Simulation summary

Crystal; Space group; System; Functional; Remark; Result; measured
ilmenite NaSbO3; R-3; +1% biaxial strain in the (0001) plane, other dimensions held; r2SCAN; -; "directionally averaged hole effective mass (harmonic mean) 4.522 mₑ; total energy per atom referenced to zero strain 2.460 meV atom⁻¹; mean in-plane stress σ_∥ (positive = tensile) 3.036 GPa"; -
TiTaRu2; P4/mmm; on the lattice of TiWRu2; PBE; -; "⟨d_NN⟩ 2.656 angstrom; mean bond length between the Ta site and its 14 nearest neighbours 2.895 angstrom"; -
NiSi2; Fm-3m; -3% uniaxial strain along [001]; PBE; without LO-TO splitting; top zone-centre optical mode 360 1/cm; -
iron(II) iodide (FeI2); -; 2D slab; PBEsol; -; "unit cell dimension a 3.914 angstrom; ⟨d_NN⟩ 2.775 angstrom; thickness d from the bottommost to the topmost atom 3.220 angstrom"; -
FeB-type TiSi; Pnma; +1.5% uniaxial strain along [001]; PBE; -; "distance from silicon to the furthest atom in its first coordination sphere 2.781 angstrom; mean transverse strain ε_trans -0.316 %"; -
BaAl2ZrO6; R32; -; PBE; -; formation energy per atom -2.86 eV/atom; -
BaSrZr2O6; Pmm2; -1% uniaxial strain along [100]; PBEsol; -; "distance from strontium to the furthest atom in its first coordination sphere 3.169 angstrom; mean transverse strain ε_trans 0.252 %"; -
BaSnS3; P63/mmc; -; LDA; -; volume 24.5 Å^3/atom; -
MgMnGe2N4; Cm; -; PBEsol; -; "calculated density 4.458 g/cm3; ⟨d_NN⟩ 1.879 angstrom; unit cell dimension a 8.988 angstrom; unit-cell parameter b 5.428 angstrom; c 5.182 angstrom; cell angle beta (conventional cell) 124.2 °"; -
Rb5PI2; P4/mmm; at 1 GPa; PBE+D3(BJ); -; dilatation ΔV/V -11.23 %; -
RbSr3AsSe2; P4/mmm; -; AM05; -; formation energy per atom -1.25 eV/atom; -
delta-tungsten mononitride; -; +1% uniaxial strain along [1-100]; PBE; -; volume 10.4 Å^3/atom; unstrained WN (P-6m2): volume 10.23 Å³/atom (diffraction)
Sr3O2Se; P-3m1; -; PBEsol; -; "calculated density 5.015 g/cm3; ⟨d_NN⟩ 2.695 angstrom; unit cell dimension a 3.853 angstrom; c 9.629 angstrom; mean bond length between the Se site and its 6 nearest neighbours 2.973 angstrom"; -
SrCaTi2O6; P4mm; +3.6% biaxial strain in the (001) plane; rigid-ion Morse (force field); -; volume 12.2 Å^3/atom; -
HfWO5; C2/m; Cm order with 86% unlike pairs; PBEsol; -; formation energy per atom -2.78 eV/atom; -
Sc2LuAlO6; P-6m2; -; MACE-MPA-0 (machine-learned potential); -; "VRH shear modulus G 65.16 GPa; polycrystalline Young's modulus (Hill) 172.1 GPa; elastic stiffness constant C11 247.9 GPa; elastic stiffness constant C12 159.4 GPa; elastic stiffness constant C13 101.7 GPa; elastic stiffness constant C33 231.1 GPa"; -
La2CoNi7Zn2; P-6m2; +2% biaxial strain in the (0001) plane; PET-OMat-S (machine-learned potential); -; volume 15.2 Å^3/atom; -
ordered Zr0.75Hf0.25; Pm-3m; -; PBEsol; -; volume 22.1 Å^3/atom; -
aluminum antimonate (AlSbO4); P3121; +1.5% biaxial strain in the (0001) plane; PBE+D3; -; volume 15.0 Å^3/atom; -
CaMgCl4; P-3m1; -; PBE+D3(BJ); -; volume 24.8 Å^3/atom; -
B19 WIr; -; -; SevenNet-l3i5 (machine-learned potential); -; formation energy per atom -0.32 eV/atom; -
LaHO2; P21/m; -4.5% biaxial strain in the (001) plane, other dimensions held; PBE+D3; -; calculated lowest direct band-gap energy E_dir 4.532 eV; -
bismuth antimonide (BiSb); R3m; -; LDA; -; formation energy per atom 0.00 eV/atom; -
Hf2ZrTi2N5; I4/mmm; +1.5% biaxial strain in the (001) plane; PBEsol; -; "unit cell dimension a 3.168 angstrom; c 21.92 angstrom; calculated density 9.266 g/cm3; ⟨d_NN⟩ 2.157 angstrom; shortest N–X distance (X in the first shell) 2.125 angstrom; distance from nitrogen to the furthest atom in its first coordination sphere 2.289 angstrom"; -